DFT results

Compound  Symmetry  Case  Theory  Remark  Result  measured
monoclinic Hg₃Se₂Br₂  No. 12  -  OFR2  -  lattice parameter a 17.513 angstrom; b lattice parameter 9.329 angstrom; c-axis length 9.896 angstrom; angle β between lattice vectors a and c 90.68 deg  a = 17.529, b = 9.408, c = 9.775 Å (on the paper's own axes)
δ-AuSn  -  -  r2SCAN+rVV10  -  V/N 22.6 Å³ per atom  volume = 22.35 Å³/atom (diffraction)
monoclinic Cu₂GeS₃  No. 9  r2SCAN-optimized structure  an optimally tuned hybrid with spin-orbit coupling  -  calculated electronic band gap 1.16 eV  band gap = 1.59 eV (exciton photoluminescence)
LiGdF4  I41/a  -  r2SCAN, with HSE06's ε∞  -  static dielectric constant 8.0  -
MnIrSn  F-43m  -  BEEF-vdW, with its ensemble's spread  -  formation energy -0.15 eV/atom  -
ilmenite FeTiO₃  No. 148  -  HSE06+D3  D3 may have made this false; near a switch in D3  G_iso 69.2 GPa; isotropic modulus of elasticity E 186 GPa; isotropic transverse contraction ratio 0.343; stiffness matrix element C11 335 GPa; stiffness matrix element C12 181 GPa; stiffness matrix element C13 128 GPa  -
hcp Ho  P63/mmc  -  r2SCAN+D3  -  G_iso 31.3 GPa; isotropic modulus of elasticity E 76.0 GPa; isotropic transverse contraction ratio 0.213; stiffness matrix element C11 89.1 GPa; stiffness matrix element C12 30.3 GPa; stiffness matrix element C13 16.9 GPa  shear modulus = 26.7 GPa (hcp), Young's modulus = 65 GPa (polycrystal, 298 K), Poisson's ratio = 0.231 (hcp, 300 K), C11 = 76.5 GPa (single crystal), C12 = 24.8 GPa (hcp, single crystal, 300 K), C13 = 21 GPa (hexagonal, single crystal, 298 K)
zincospiroffite (Zn₂Te₃O₈)  -  -  r2SCAN+rVV10  -  V/N 14.4 Å³ per atom  volume = 14.82 Å³/atom (diffraction)
cubic LaRu₄Sb₁₂  No. 204  -  BLYP  -  formation energy -0.22 eV/atom  -
hexagonal Zr₅Ge₃  No. 193  -  MACE-MPA-0 (a learned potential that was trained on PBE), at its own relaxed structure and not DFT's  -  V/N 19.8 Å³ per atom  -
orthorhombic CsPbBr₃  No. 62  -  PBE0  -  calculated direct band gap 3.38 eV  -
cubic CaB₆  No. 221  -  r2SCAN+D3  -  G_iso 93.8 GPa; isotropic modulus of elasticity E 235 GPa; isotropic transverse contraction ratio 0.252; stiffness matrix element C11 463 GPa; stiffness matrix element C12 5.5 GPa; stiffness matrix element C13 5.5 GPa  Young's modulus = 451 GPa (CaB6 type)
Cs2CuNbSe4  Fddd  -  LAK  -  V/N 35.1 Å³ per atom  volume = 33.39 Å³/atom (293 K, diffraction)
rock-salt HfC  -  -  revTPSS  -  lattice parameter a 4.627 angstrom  a = 4.64 Å (powder, X-ray diffraction)
triclinic KAg₂SbS₃  No. 2  r2SCAN-optimized structure  PBE0  -  calculated direct band gap 3.30 eV  -
trigonal LiSrAlF₆  No. 163  -  LDA  -  calculated electronic band gap 7.52 eV  optical gap = 10.4 eV (optical absorption edge)